Computed values

At the optB88-vdW level, Sc at the Mo position (Sc(Mo)) (next to 6 S) in MoSSe (space group #187) (1 in every 8 substituted) (remark: doubtful: the moment doesn't fit the electron count, so bands are partly filled on this k-mesh) shows a net μ_spin per cell of 0.777 Bohr magnetons and a maximum spin magnetic moment on a single atom of 0.166 Bohr magnetons.

At the r2SCAN meta-GGA level, a B20 nickel monosilicide(001) slab (space group #198) (6.7 Å slab) shows a workfunction of 4.67 eV. Measurements on NiSi (Pnma) find a work function of 4.7 eV.

According to SevenNet-l3i5 (machine-learned potential), tungsten digermanide (space group #139) has a volume per atom of 15.4 A^3/atom.

According to GGA-PBEsol, Li4Cu3AgS4 (space group I-42m) has a density ρ of 4.269 g/cc, a mean nearest-neighbour distance of 2.399 Å, a cell length a of 5.639 Å, a cell length c of 11.12 Å, a mean interatomic distance between copper and its 10 nearest neighbouring atoms of 2.647 Å and a mean interatomic distance between silver and its 10 nearest neighbouring atoms of 2.692 Å.

According to vdW-DF-cx, a neutral K-site vacancy (V(K)) in KYOS (space group #25) (supercell size: 32 atoms) has a net μ_spin per cell of 1 Bohr magnetons and a maximum spin magnetic moment on a single atom of 0.409 Bohr magnetons.

At the revPBE level, Hf6Al2CN (space group C2/m) shows a DOS near EF (about ±0.4 eV) of 0.526 states/eV per atom.

At the rVV10 level, Mg substituting for Sc in ScVBr6 (space group P-31m) (1 in 6) (remark: doubtful) shows a DOS near EF (about ±0.4 eV) of 0.434 states/eV per atom and a spin polarisation near the Fermi level of 99.68 %.

According to HSE06@PBE, a rocksalt thallium(I) bromide(110) slab (18.6 Å slab) has a calculated minimum direct band gap of 2.889 eV. As measured, bulk TlBr (Pm-3m) has a smallest direct gap of 3.05 eV (optical).

According to rev-vdW-DF2, a sheet of TiZrTe4 (space group P2/m) (1 layer) has a mean nearest-neighbour distance of 2.811 Å, a geometric thickness (center to center of the outermost atoms) of 3.614 Å, a cell length a of 3.815 Å and a b lattice parameter of 6.675 Å.

According to DFT-LDA, the (100) surface of YTeF (space group P4/nmm) (8.1 Å film) (remark: doubtful: it includes the strain energy of another functional's geometry) has an E_surf of 0.81 J m-2.

At the GGA-PBE level, orthorhombic TiNiSi (space group #62) shows a ΔEf of -0.85 eV/atom.

At the DFT-LDA level, a sheet of BP shows an ionization energy of 5.27 eV.